DFT results

Formula; Space group; Method; SOC-corrected r2SCAN band gap [eV]; lab value
CaCu2Si8O20; P-421c; r²SCAN + SOC; 1.77; -
Cl6InLaPb; P-31c, trigonal; r²SCAN + SOC; 3.05; -
barium carbonate; C2/c, monoclinic; r²SCAN + SOC; 5.13; -
barium tellurite; Pnma, orthorhombic; r²SCAN + SOC; 3.55; BaTeO3 (P21/m): band gap 3.7 eV (powder, diffuse reflectance)
MgAl4O7; C2/c; r²SCAN + SOC; 5.12; -
AgLiO4S; I-4, tetragonal; r²SCAN + SOC; 3.23; -
C11H12OS2; P-1, triclinic; r²SCAN + SOC; 2.16; -
Cl3Cu2Fr; Cmcm, orthorhombic; r²SCAN + SOC; 1.94; -
scandium(III) carbonate; I2_13, cubic; r²SCAN + SOC; 5.17; -
C14H14O6; P-1, triclinic; r²SCAN + SOC; 1.72; -
Al5CuSe8; P-42m, tetragonal; r²SCAN + SOC; 1.59; -
H2PoSr2; I4/mmm, tetragonal; r²SCAN + SOC; 1.26; -